Simulation summary

Formula, Symmetry, System, Functional, Result, measured
KSrTiTaN4, P4/nmm, -, r2SCAN, magnetization M 0.0 μB per atom, -
Pd2GaSn3, I-42d, -, r2SCAN, shear modulus 25 GPa; modulus of elasticity in tension 67 GPa, -
Ta12Re4CuS4 (tantalum rhenium copper sulfide), P-42m, (0 0 1)-oriented surface, r2SCAN, specific surface energy 0.3 J/m^2, -
TiSi2-type TiGe2, -, -, BEEF-vdW, volume 16 Å³ per atom, volume = 15.97 Å³/atom (diffraction)
Nb-Pt compound NbPt3, I4/mmm, -, r2SCAN, shear modulus 112 GPa; modulus of elasticity in tension 296 GPa, -
ThMg35B72, Cm, -, r2SCAN, volume 10 Å³ per atom, -
Ag2VO2(PO4), C2/m, -, HSE06, computed energy gap 3.5 eV, -
CsHf4ON5, R-3m, (0001)-oriented surface, r2SCAN+rVV10, adsorption energy of H2O calculated with this run's functional -1.01 eV, -